With HSE06@PBE, we obtain for ordered Mg₀.₅Zn₀.₅O in P3m1 (+3.6% uniaxial deformation along [0001], cell otherwise fixed) a calculated direct band gap of 3.289 eV. Measurements on Mg0.5Zn0.5O (alloy, P63mc) find a band gap of 4.5 eV (film). Calculations on In2Si2O7 in C2/m (-1.2% uniaxial strain along [100]) with PBE+D3 yield a strain energy of 1.070 meV atom⁻¹ and a σ_uniaxial (tensile > 0) of -2.324 GPa. With DFT-PBEsol, we obtain for In₇P₆As in Cm a calculated direct band gap of 0.400 eV. With DFT-PBE, we obtain for Ta₂NbCN₂ in P3m1 a formation energy from the elements of -0.88 eV per atom. Calculations on TaNbMoP₃ in Amm2 (+2% uniaxial deformation along [100], cell otherwise fixed) with DFT (r2SCAN) yield an electronic density of states near the Fermi level (within about 0.4 eV) of 0.358 states/eV per atom, a strain energy of 8.019 meV atom⁻¹ and a σ_uniaxial (tensile > 0) of 8.305 GPa. With PET-OMat-S (machine-learned potential), we obtain for perovskite RbMnF₃ in Pm-3m a modulus of rigidity (Hill average) of 29.18 GPa, an E_VRH of 75.34 GPa, a ν_VRH of 0.291, a polycrystalline longitudinal sound velocity of 4.920 km/s, a vt (polycrystal) of 2.671 km/s and a Debye temperature from elastic wave velocities of 351.9 K. When it is measured, the shear modulus is 34 GPa (cubic perovskite), the Poisson's ratio is 0.284 (perovskite, 300 K, Hill average of measured single-crystal constants, ultrasonic pulse), the longitudinal speed of sound is 5.109 km/s (cubic perovskite, 295 K, Hill average of single-crystal elastic constants, ultrasonic pulse), the transverse speed of sound is 2.811 km/s (perovskite, 300 K, Hill average of measured single-crystal constants, ultrasonic pulse) and the Debye temperature is 376.6 K (perovskite (cubic), 295 K, from elastic constants, from room-temperature elastic constants, Hill average). Calculations on Co₄Cu₃Al₇ in P3m1 (-1.6% strain applied along the [11-20] axis) with DFT-PBE yield a ⟨ε⊥⟩ of 0.494 %. Calculations on InGaO₃ in R-3 ((0001) in-plane biaxial strain of +0.5%) with DFT-PBEsol yield a CBM effective mass of 0.18 mₑ. With DFT-PBEsol, we obtain for ordered PbS₀.₅Se₀.₅ in P3m1 a frequency of the lowest Γ-point optical mode (negative values denote imaginary frequencies) of 32.30 1/cm. With PET-OMAD-S (machine-learned potential), we obtain for Ga3BP3Sb in Pmm2 a V/N of 19.4 A^3/atom. Calculations on Ge2STe in P4/mmm with revPBE yield a calculated band-gap energy of 0.00 eV. With r2SCAN+D3(BJ), we obtain for CaTl₂Si₂ in P4mm ((110) in-plane biaxial strain of -1%) (remark: doubtful) an electronic density of states near the Fermi level (within about 0.2 eV) of 0.215 states/eV per atom.